Computed values

compound & space group & system & theory & result & experimental value \\
\hline
BAs containing 10^18.8 Be atoms/cm³, grown at 900 °C and anion richness 1 (0 = anion-poor, 1 = anion-rich) & - & - & VASP (PBEsol with hybrid band edges) & log₁₀(p/cm⁻³) 18.80; supersaturation (μ − μ$_{sat}$) -0.199 eV & - \\
Cs$_2$GeI$_4$ & I4/mmm, no. 139 & - & r2SCAN & r2SCAN-calculated ε$_{inf}$ 6.15 & - \\
rock-salt lutetium monosulfide & - & - & r2SCAN & formation enthalpy -2.1 eV/atom & formation enthalpy -416.6 kJ/mol, or -2.159 eV/atom (powder, 298 K, Knudsen effusion mass spectrometry with Gibbs-Duhem integration) \\
silicon containing 10^20.04 gallium atoms per cm³ and grown at 700 °C & - & - & VASP (PBEsol with hybrid band edges) & log₁₀(p/cm⁻³) 20.04; log10 of the compensating charge concentration in cm⁻³ 17.57; supersaturation (μ − μ$_{sat}$) 0.453 eV & - \\
lanthanum ruthenium silicide (LaRu$_3$Si$_2$) & P6/mmm, no. 191 & - & r2SCAN & calculated band gap 0.0 eV & LaRu3Si2 (phase not stated): band gap 0 eV (a metal, no gap) \\
excess hole in strained corundum-type Ga$_2$O$_3$ (ε = +3%, −1.8%) & - & - & HSE with exact exchange tuned to Koopmans' condition for each design & polaron stabilization energy 0.672 eV; hopping barrier 0.0995 eV; optical ionisation energy 2.28 eV; energy retained after loss of the hole 0.000 eV & - \\
Ca3Sb2 & Pnma & interstitial H & the study of a defect (r²SCAN, against HSE06's band edges, with one trapped carrier's self-interaction removed) & defect formation enthalpy at mid-gap E$_F$ under the growth conditions most favourable to the defect 0.18 eV & - \\
Pt/Ir(111) under +1.8% strain at 110 °C & - & - & VASP (RPBE) & d-band center ε$_d$ -2.30 eV; lowest exchange energy E$_{ex}$ with the second layer 0.49 eV; stretching frequency ν(M–CO) at the on-top site 484 cm-1; T$_{des}$ 325 K; CO surface coverage 0.25 ML & - \\
V2CP MAX phase & P63/mmc & (10-11) surface & r²SCAN+rVV10 & surface energy σ 2.6 J m⁻² & - \\
CsNbO3 & P-1 & - & r²SCAN+rVV10 & ρ$_{calc}$ 4.64 g/cm3; cohesive energy of the solid 5.98 eV/atom & - \\
homoepitaxial Pd(100) film grown at 600 K and 50 ML/s & - & - & PBE & adatom diffusion barrier on a flat terrace 0.730 eV & - \\
strontium cadmium bromide (SrCd$_2$Br$_6$) & C2/m, no. 12 & - & rev-vdW-DF2 & cell volume per atom 31 Å³ per atom & - \\